HfSc3In4 (space group I4/mmm); SevenNet-l3i5 (machine-learned potential); cell volume per atom: 22 Å³/atom
Li3BiS4 (space group I-42m); PET-MAD-S 1.6 (machine-learned potential); cell volume per atom: 23 Å³/atom
Zn2SeTe (space group Pmn21); TPSS; cell volume per atom: 26 Å³/atom
K2LaRuO6 (space group Fm-3m); SG4; cell volume per atom: 15 Å³/atom
Li3UO4 (space group I4/mmm); HISS; cell volume per atom: 10 Å³/atom
Nb9Fe2Ru (space group C2/m), -1% biaxial strain in the (001) plane; SevenNet-0 (machine-learned potential); cell volume per atom: 17 Å³/atom
half-Heusler TiCoAs (space group F-43m), at 4 GPa; PBEsol; cell volume per atom: 14 Å³/atom
Hf2ZrTaN4 (space group P3m1); mBEEF; cell volume per atom: 11 Å³/atom
Hf2SnS6 (space group P-3m1); HSE06+D3; cell volume per atom: 23 Å³/atom
BaWF6 (space group Fm-3m), -2% uniaxial strain along [001]; PBEsol; cell volume per atom: 23 Å³/atom
MnPSe (space group Pmn2_1); r2SCAN+rVV10; cell volume per atom: 14 Å³/atom
CoTeI (space group Pmmn), at 3 GPa; rVV10; cell volume per atom: 25 Å³/atom
In2GaP2Sb (space group I-4m2); r2SCAN; cell volume per atom: 27 Å³/atom
SiP (space group R3m), at 4 GPa; r2SCAN+D3(BJ); cell volume per atom: 19 Å³/atom [experimental value: SiP (Cmc21) at ambient pressure: volume = 20.64 Å³/atom (293 K, diffraction)]
WGe2 (space group I4/mmm); HSE06; cell volume per atom: 15 Å³/atom
ordered Hf0.5Ti0.5O2 (space group Pmn2_1); r2SCAN; cell volume per atom: 13 Å³/atom